First-principles data

Calculations on monoclinic InGaO3 (C2/m) with r²SCAN yield a volume of 12.3 Å³/atom. When InGaO3 (P63/mmc) is measured, the volume is 11.42 Å³/atom (diffraction).
With r2SCAN+rVV10, we obtain for BaZnOS (Cmcm) a share of O p in the valence edge of 26 %.
With r2SCAN+rVV10, we obtain for Cs2KZn3As3 (P6_3/mmc) a net moment of 0.00 μB/atom.
With HSE06, we obtain for HoO(OH) (R3m) (remark: 4f levels left out) a computed band gap of 6.26 eV.
With HSE06, we obtain for ordered ZrSe0.5S1.5 (P-3m1) a computed band gap of 1.34 eV.
With r²SCAN, we obtain for Tl2GaAlTe4 (I-42m) a net moment of 0.00 μB/atom.
With r²SCAN, we obtain for Sc4Ru7As6 (Im-3m) (remark: the magnetic order is undecided) a net moment of 0.03 μB/atom.
Calculations on Sr4Bi2O (I4mm) with r2SCAN+rVV10 yield a volume of 31.2 Å³/atom.
With r²SCAN, we obtain for Sc5NiTl2Sn (Cmcm) a net moment of 0.00 μB/atom.
With r2SCAN+rVV10, we obtain for Cs2Se (Fdd2) a density of 4.15 g/cm³, an energy above competing phases of 78 meV/atom and a cohesive energy of 2.66 eV/atom. As measured, Cs2Se (phase not stated) has a density of 4.39 g/cm³ (pycnometric) and a cohesive energy of 2.85 eV per atom (heats of formation).
Calculations on Ba2GaSi3 (Pmm2) with r²SCAN yield an energy of formation of -0.48 eV/atom.
With r²SCAN, we obtain for V2CrBC2 (Cmcm) a shear modulus of 225 GPa and a Young's modulus of 544 GPa.